At the LDA+SOC level, cubic perovskite barium ruthenate shows a largest spin moment on one atom of 0.692 μB.

According to HSEsol, B2 cobalt monosilicide has a largest spin moment on one atom of 1.010 μB.

According to PBE, ilmenite cobalt titanate (biaxial ε∥ = +1.5%, (10-10) plane) has a largest spin moment on one atom of 2.453 μB, an energy relative to the unstrained cell of 3.696 meV/atom and a mean in-plane stress, positive in tension of 3.810 GPa. Experiment gives unstrained CoTiO3 (ilmenite, R-3) an ordered moment of 3.08 μB (for Co, 1.5 K, neutron powder diffraction).

At the PBE+U level, NiTeO3F [No. 14] shows a largest spin moment on one atom of 1.780 μB.

According to PBE+U, Ba2NiWO6 [Fm-3m] has a largest spin moment on one atom of 1.727 μB. As measured, it has an ordered moment of 2.3 μB (perovskite, for Ni, neutron diffraction).

At the HSEsol level, Bi2RuAlO6 [P4/mmm] (at 8 GPa) shows a largest spin moment on one atom of 0.705 μB.

At the HSE06 level, HfWTi2O8 [No. 35] shows a largest spin moment on one atom of 0.497 μB.

According to r²SCAN, CsCrP2Se7 [No. 5] ([100] axis strained uniaxially by +1%) has a largest spin moment on one atom of 2.990 μB.

According to r²SCAN, Ba4Co2Sb2O9 [No. 69] has a largest spin moment on one atom of 2.220 μB.

At the HSE06 level, Ba2RuSnO6 [No. 123] (remark: doubtful) shows a largest spin moment on one atom of 1.126 μB.

At the LDA level, Mn2Sb2O5 [No. 164] shows a largest spin moment on one atom of 4.714 μB.

According to PBE+U, Eu3Ir4Ge4 [No. 217] has a largest spin moment on one atom of 6.730 μB.

According to PBE, Mo2NiB [No. 82] has a largest spin moment on one atom of 0.000 μB.

According to PBE+U, BaSr2CrO5 [No. 140] has a largest spin moment on one atom of 1.930 μB.

At the WC level, BaMnSb2 [I4/mmm] (at 4 GPa) shows a largest spin moment on one atom of 3.677 μB. As measured, BaMnSb2 (I4/mmm) has an ordered moment of 3.95 μB (for Mn, at 4 K, by neutron diffraction, on a single crystal).

According to PBE, ordered NaMnAs0.5Sb0.5 [No. 99] ([110] axis strained uniaxially by -1.2%) has a largest spin moment on one atom of 3.994 μB.

According to PBE, Cr2PCl [P-4m2] has a largest spin moment on one atom of 3.652 μB.

At the PBE+U level, PbMnTi2O6 [No. 123] shows a largest spin moment on one atom of 4.683 μB.

According to PBE+U, Gd4Ni3C5 [No. 12] has a largest spin moment on one atom of 6.930 μB.

According to PBE, CuMnO2 [P-1] (+2.4% biaxial strain in the (100) plane) has a largest spin moment on one atom of 3.447 μB. Experiment gives unstrained CuMnO2 (triclinic, magnetically ordered, P-1) an ordered moment of 3.05 μB (powder, for Mn, earlier neutron diffraction).

According to PBE, Mn2Au3Ni3 [No. 115] has a largest spin moment on one atom of 3.870 μB.

At the r2SCAN+rVV10 level, a two-dimensional structure of InCr2FeO4Cl4 (remark: not the ground state) shows a largest spin moment on one atom of 3.887 μB.

According to LDA, NaInFe4O8 [F-43m] (remark: not the ground state; doubtful) has a largest spin moment on one atom of 3.356 μB.

According to PBE+U, Fe4O3F5 [No. 63] (remark: not the ground state) has a largest spin moment on one atom of 4.189 μB.